{"formula": "NaNbN₂", "sg": "R3̄m, rhombohedral", "case": "+3% biaxial strain in the (0001) plane, other dimensions held", "xc": "SCAN", "electron effective mass [m_0]": 0.71}
{"formula": "wurtzite gallium monoarsenide", "case": "+1.2% uniaxial strain along [0001]", "xc": "DFT (PBEsol)", "atomic volume [Å3/atom]": 22.8, "experiment": "unstrained GaAs (F-43m): volume = 22.59 Å³/atom (diffraction)"}
{"formula": "ordered AlTe₀.₂₅Se₀.₅S₀.₂₅", "sg": "P3m1, trigonal", "xc": "PBE+D3(BJ)", "electron effective mass [m_0]": 0.46}
{"formula": "Ca₃MgO₄", "sg": "P4/mmm, tetragonal", "xc": "DFT-LDA", "Hill shear modulus [GPa]": 91.11, "Young's modulus (Voigt–Reuss–Hill average) [GPa]": 220.9, "elastic constant C11 [GPa]": 245.8, "elastic constant C12 [GPa]": 71.34, "elastic constant C13 [GPa]": 64.71}
{"formula": "MgZn5O6", "sg": "R3", "xc": "DFT (PBE)", "atomic volume [Å3/atom]": 12.3}
{"formula": "ordered ScGa₀.₅Al₀.₅S₃", "sg": "R3, rhombohedral", "case": "+2% uniaxial strain along [0001], other dimensions held", "xc": "PET-OMAD-S+D3(BJ) (machine-learned potential)", "total energy per atom referenced to zero strain [meV per atom]": 2.875, "tension-positive uniaxial stress [GPa]": 2.427}
{"formula": "Cu2PtV2O7", "sg": "Imma", "xc": "PBE+U", "largest on-site spin moment [μ_B]": 0.000}
{"formula": "ScCo₄Al₈", "sg": "I4/mmm, tetragonal", "xc": "DFT (PBEsol)", "density of states within about 0.4 eV of the Fermi energy [states/eV per atom]": 0.649}
{"formula": "In₆ScBN₈", "sg": "P4̄2m, tetragonal", "xc": "MACE-MPA-0 (machine-learned potential)", "E_f [eV atom⁻¹]": -0.17}
{"formula": "SrAl₂B₂S₇", "sg": "R32, rhombohedral", "xc": "r2SCAN meta-GGA", "atomic volume [Å3/atom]": 26.8}
{"formula": "ordered Si₀.₁₂₅Ge₀.₈₇₅", "sg": "P3m1, trigonal", "xc": "DFT (PBE)", "E_f [eV atom⁻¹]": 0.02}
{"formula": "B1 gallium mononitride", "xc": "GFN1-xTB (tight binding)", "atomic volume [Å3/atom]": 11.0, "experiment": "GaN (P63mc): volume = 11.52 Å³/atom (diffraction)"}